When ScHfPt6 [R-3m] is calculated with DFT (r2SCAN), the bulk modulus K is 236 GPa.

When MnHfN2 [I4_1/amd] is calculated with DFT (r2SCAN), the bulk modulus K is 194 GPa.

When TiWB2 [Amm2] is calculated with DFT (r2SCAN), the bulk modulus K is 295 GPa.

When rutile-type ZrO2 is calculated with r2SCAN+rVV10, the bulk modulus K is 217 GPa. Measurements on ZrO2 (P21/c) find a bulk modulus of 187 GPa (single crystal, average of single-crystal elastic constants from Brillouin scattering).

When MnAl4N5 [I-4] is calculated with DFT (r2SCAN), the bulk modulus K is 196 GPa.

When Co6AlGe [P4/mmm] is calculated with DFT (r2SCAN), the bulk modulus K is 196 GPa.

We ran DFT (r2SCAN) on YFe2GeC [Cmcm] and found that its bulk modulus K is 136 GPa.

We ran DFT (r2SCAN) on NbSiTe [P4/nmm] and found that its bulk modulus K is 44 GPa.